- ordered CsW3Br1.5Cl5.5 [#146]: DFT-r2SCAN cell volume per atom 30.7 Å³/atom
- Ga4Se3 [#58]: vdW-DF-cx cell volume per atom 22.2 Å³/atom
- BaTaNbO6 [#2]: r2SCANh cell volume per atom 15.6 Å³/atom
- Ba3ZrSnO6 [#167]: DFT-r2SCAN cell volume per atom 17.8 Å³/atom
- Cs2Pd3HfTe6 [#166]: DFT-HSE06 cell volume per atom 34.5 Å³/atom
- CrPt2 [#71]: DFT-r2SCAN cell volume per atom 14.7 Å³/atom
- C15 MgCu2: DFT-PBEsol cell volume per atom 13.9 Å³/atom [measured: volume = 14.42 Å³/atom (diffraction)]
- ScTiAu4 [#123]: DFT-r2SCAN cell volume per atom 17.6 Å³/atom
- Cu6Zn6Ge [#139]: DFT-r2SCAN cell volume per atom 12.8 Å³/atom
- Ba2CuUO6 [#87]: r2SCAN+U cell volume per atom 14.9 Å³/atom
- GaVO2(OH)2 [C2/m]: r2SCAN+rVV10 cell volume per atom 8.9 Å³/atom
- Be3Sn2P4Se [#22]: DFT-r2SCAN cell volume per atom 19.4 Å³/atom
- HfSn2S6 [#162]: HSE06+D3 cell volume per atom 21.9 Å³/atom
- ordered InSe0.25S0.75 [#160]: r2SCAN+rVV10 cell volume per atom 27.1 Å³/atom
- KBaBiTeO6 [#146]: DFT-r2SCAN cell volume per atom 15.2 Å³/atom
- Nb6SnTe [#200]: r2SCAN+rVV10 cell volume per atom 18.3 Å³/atom
- Os2GeSi2 [Pbcn]: DFT-r2SCAN cell volume per atom 14.5 Å³/atom
- CsI2Cl5 [#4]: r2SCAN+rVV10 cell volume per atom 34.0 Å³/atom
- CuGa3As2Se2 [#115]: DFT-r2SCAN cell volume per atom 22.3 Å³/atom
- Ca2NiTiO5 [#11]: r2SCAN+rVV10 cell volume per atom 11.5 Å³/atom
- Os2N [P63/mmc]: DFT-r2SCAN cell volume per atom 11.3 Å³/atom
- Mg2Fe3Si3N8 [#1]: DFT-r2SCAN cell volume per atom 10.8 Å³/atom
- BaCa8Pd [P-31m]: DFT-r2SCAN cell volume per atom 41.5 Å³/atom
- Li2PtAl3O6 [#194]: DFT-r2SCAN cell volume per atom 8.8 Å³/atom